Task: estimate the PBEsol result for AuMnAs (P4/nmm) (remark: not the ground state).
Answer: computed band gap 0.00 eV

Task: estimate the r2SCAN result for Sc2YLuO6 (P4/mmm) (cell parameters taken from LuYAl2O6).
Answer: mean electron effective mass 0.45 electron masses

Task: estimate the PET-OMat-S (machine-learned potential) result for Sn2CuAg (P-3m1) (remark: without LO-TO splitting).
Answer: highest zone-center phonon frequency 182 cm⁻¹

Q: What does PBE give for Rb4HCl3 (P4/mmm) (-0.5% biaxial strain parallel to (100))?
A: The volume is 35.4 Å³ per atom.

Task: estimate the PBEsol result for Sr2ZrSnO6 (Pmm2).
Answer: computed band gap 2.63 eV

Q: What does PET-OMAD-S (machine-learned potential) give for Au2CdSnTe4 (I-42m) (at 1 GPa)?
A: The volume is 32.0 Å³ per atom.

Task: estimate the PBE result for HfSiC2 (P3m1).
Answer: formation energy -0.11 eV per atom

Q: What does PBE give for Al2InP2As (P3m1)?
A: The volume is 23.5 Å³ per atom.

Task: estimate the PBEsol result for Ru7Nb2Ta5 (P4/mmm) (+4.5% biaxial strain parallel to (001)).
Answer: volume 15.4 Å³ per atom

Task: estimate the PBE result for In6IrGe2O8 (Fm-3m).
Answer: lattice constant a 10.25 Å, density 7.129 g/cm³ and mean distance to the nearest neighbour 2.065 Å

Q: What does PBEsol+D3 give for BiSbSe2Te (R3m) (remark: without LO-TO splitting)?
A: The highest zone-center phonon frequency is 187 cm⁻¹.
Experiment gives it a highest zone-centre phonon of 186.6 cm⁻¹ (5 K, polarised Raman scattering).

Q: What does SevenNet-l3i5 (machine-learned potential) give for GeSi11 (P3m1)?
A: The elastic constant C44 is 35.83 GPa.

Q: What does PBE+D3(BJ) give for 1T-iridium ditelluride (+3% biaxial strain parallel to (0001))?
A: The lattice constant a is 4.057 Å, the lattice constant c is 5.133 Å, the density is 10.15 g/cm³, the mean distance to the nearest neighbour is 2.680 Å, the shortest distance from Te to its first shell of neighbours is 2.680 Å and the longest distance from Te to its first shell of neighbours is 2.680 Å.
Experimentally, unstrained IrTe2 (CdI2 type, P-3m1) has a = 3.93, c = 5.393 Å. Experimentally, unstrained IrTe2 (P-3m1) has a density of 10.3 g/cm³ (X-ray density).

Task: estimate the PBE result for ordered Mg0.5Zn0.5O (P3m1) (-1% [1-100] uniaxial strain).
Answer: lowest optical phonon at the zone centre (negative if imaginary) 128.5 cm⁻¹ and mean electronic relative permittivity 3.764

Task: estimate the MACE-MPA-0 (machine-learned potential) result for TiSi3O8 (P3m1) (+1.2% [1-100] uniaxial strain).
Answer: energy relative to the unstrained cell -8.959 meV/atom and uniaxial stress, positive in tension 3.655 GPa

Task: estimate the B3LYP result for PdSeS (P21/c) (-2.4% biaxial strain parallel to (010)).
Answer: computed smallest direct gap 2.062 eV
As measured, unstrained PdSeS (alloy, Pbca) has a band gap of 0.65 eV.